DFT results

## La3CoSiS7 (P6_3, No. 173)
r2SCAN and HSE06 results
optical dielectric constant: 6.32
ionic contribution to the dielectric constant: 9.72
refractive index n: 2.51
linear birefringence: 0.018
reflectivity below the band gap: 0.186
high-frequency polarizability α_∞: 40.7 Å³ per formula unit

## rubidium cobalt fluoride (Cmcm, No. 63)
r2SCAN+U and HSE06 results
optical dielectric constant: 2.30
ionic contribution to the dielectric constant: 4.12
refractive index n: 1.52
linear birefringence: 0.009
reflectivity below the band gap: 0.042
high-frequency polarizability α_∞: 5.26 Å³ per formula unit
experiment: RbCoF3 (Pm-3m): electronic permittivity = 2.18 (infrared reflectivity fit), refractive index = 1.511 (at 589 nm)

## Hf7TiO16 (P1, No. 1)
HSE06 results
optical dielectric constant: 4.60
refractive index n: 2.15
linear birefringence: 0.055
reflectivity below the band gap: 0.133
high-frequency polarizability α_∞: 34.4 Å³ per formula unit

## HfFeRuSi (F-43m)
r2SCAN results
optical dielectric constant: 25.3
ionic contribution to the dielectric constant: 23.7
refractive index n: 5.03
linear birefringence: 0.000
reflectivity below the band gap: 0.446
high-frequency polarizability α_∞: 11.6 Å³ per formula unit